First-principles data

formula	space group	case	theory	remark	result	observed
Al<sub>2</sub>LuLaO<sub>6</sub>	P4/mmm	4 GPa	DFT (PBE)	-	ΔV/V -1.908 %	-
ordered CdS<sub>0.25</sub>Se<sub>0.5</sub>Te<sub>0.25</sub>	P3m1	-	PET-OMat-S (machine-learned potential)	-	elastic stiffness coefficient c<sub>44</sub> 13.60 GPa; Poisson's ratio ν<sub>H</sub> in the Hill approximation 0.340; polycrystalline P-wave velocity 3.496 km s⁻¹; transverse wave speed c<sub>T</sub> in a polycrystalline solid 1.722 km s⁻¹; elastic Debye temperature θ<sub>D</sub> 184.3 K	-
Pt<sub>3</sub>ZrSe<sub>5</sub>Te<sub>3</sub>	P3m1	+2% equibiaxial strain in (0001)	PBE+D3(BJ)	-	calculated band gap 0.0 eV	-
InSbSe3	R3m	-	DFT-LDA	doubtful	CBM effective mass 0.24 mₑ	-
RbGa3	I-4m2	+1.2% biaxial strain in the (100) plane	DFT (PBE)	-	cell length a 6.439 Å; lattice parameter c 15.43 Å; density ρ 4.591 g/cc; mean NN distance 2.868 Å; shortest Ga nearest-neighbour distance 2.506 Å; d<sub>max</sub> from Ga to its first coordination shell 2.889 Å	unstrained RbGa3 (RbGa3 type, I-4m2): a = 6.315, c = 15 Å
PtRbCsI<sub>6</sub>	F-43m	-2.4% equibiaxial strain in (111)	DFT (PBEsol)	-	E(ε) − E(0) 4.252 meV/atom; ⟨σ<sub>∥</sub>⟩ (tension positive) -0.779 GPa	-
Sn<sub>3</sub>S<sub>2</sub>Se<sub>4</sub>	C2/m	+1% equibiaxial strain in (100)	PBE+D3(BJ)	-	E(ε) − E(0) 0.951 meV/atom; ⟨σ<sub>∥</sub>⟩ (tension positive) 0.691 GPa	-
In3Al3P2Sb4	P3m1	-	r2SCAN meta-GGA	-	formation energy -0.3 eV/atom	-
titanium orthosilicate (TiSiO<sub>4</sub>)	Pmc2<sub>1</sub>	-	SCAN	doubtful	CBM effective mass 2.30 mₑ	-
orthorhombic ZnSiN2	Pna21	-1.5% uniaxial strain along [100]	DFT (PBEsol)	-	d<sub>max</sub> from Zn to its first coordination shell 2.040 Å; average transverse strain 0.372 %	-
ordered CdS<sub>0.625</sub>Se<sub>0.375</sub>	Pm	+0.5% strain applied along the [001] axis	DFT-LDA	-	cell volume per atom 25 A^3/atom	-
LuSc5Ta2O14	C2	+3.6% biaxial strain in the (001) plane	DFT (PBEsol)	-	d<sub>max</sub> from O to its first coordination shell 2.383 Å; strain along the (001) plane normal -2.360 %	-
Cu	Im-3m	-	DFT (PBE)	-	density ρ 8.704 g/cc; mean NN distance 2.507 Å; cell length a 2.894 Å; minimum pair distance r<sub>min</sub> around Cu sites 2.507 Å	Cu (cubic, Fm-3m): density = 8.96 g/cm³ (298 K)
RuVO<sub>4</sub>	Cmmm	+2.4% strain applied along the [001] axis	DFT-LDA	-	D(E<sub>F</sub>) 0.734 states/eV per atom	-
CsCl-type CsBr	Pm-3m	-	HSE06 hybrid DFT	-	calculated direct band gap 5.441 eV	band gap = 7.3 eV
ordered LiNb<sub>0.5</sub>Ta<sub>0.5</sub>O<sub>3</sub>	R-3	-	DFT (PBE)	-	elastic stiffness coefficient c<sub>13</sub> 97.91 GPa; elastic stiffness coefficient c<sub>33</sub> 275.7 GPa; elastic stiffness coefficient c<sub>44</sub> 111.0 GPa; Poisson's ratio ν<sub>H</sub> in the Hill approximation 0.220; polycrystalline P-wave velocity 6.842 km s⁻¹; transverse wave speed c<sub>T</sub> in a polycrystalline solid 4.098 km s⁻¹	-
ordered AlAs<sub>0.5</sub>Sb<sub>0.5</sub>	P-4m2	-	DFT-LDA	-	elastic stiffness coefficient c<sub>13</sub> 46.99 GPa; elastic stiffness coefficient c<sub>33</sub> 97.81 GPa; elastic stiffness coefficient c<sub>44</sub> 46.49 GPa	-
Cu3AsSe2S2	Cmm2	-	DFT (PBEsol)	doubtful: it includes the strain energy of another functional's geometry	formation energy 0.0 eV/atom	-
Ti<sub>5</sub>ZrN<sub>6</sub>	C2/m	-	r2SCAN meta-GGA	-	cell volume per atom 10 A^3/atom	-
B<sub>5</sub>AlN<sub>6</sub>	R3	-	DFT (PBEsol)	-	cell volume per atom 7 A^3/atom	-
TiHfN	Pmn2<sub>1</sub>	uniaxial [010] strain of +3.6%, laterally clamped	DFT (PBE)	-	mean NN distance 2.156 Å; shortest Hf nearest-neighbour distance 2.242 Å; d<sub>max</sub> from Hf to its first coordination shell 2.284 Å	-
Co<sub>2</sub>Fe<sub>2</sub>Mn	Fmmm	-1% equibiaxial strain in (001)	DFT (PBE)	-	DOS within ~0.2 eV of E<sub>F</sub> 1.356 states/eV per atom; DOS spin polarization near E<sub>F</sub> -16.51 %; largest local magnetic moment (spin contribution) 2.295 Bohr magnetons; E(ε) − E(0) 2.790 meV/atom; ⟨σ<sub>∥</sub>⟩ (tension positive) -4.053 GPa	-
GeBiSbTe4	#166	-1% axial strain in the [1-100] direction	HSE03	-	calculated direct band gap 0.654 eV	unstrained GeBiSbTe4 (trigonal, R-3m): band gap = 0.2 eV
Sb2CoFeO6	R3	-	DFT (PBEsol)	doubtful	total magnetic moment per atom 0.5 μB per atom	-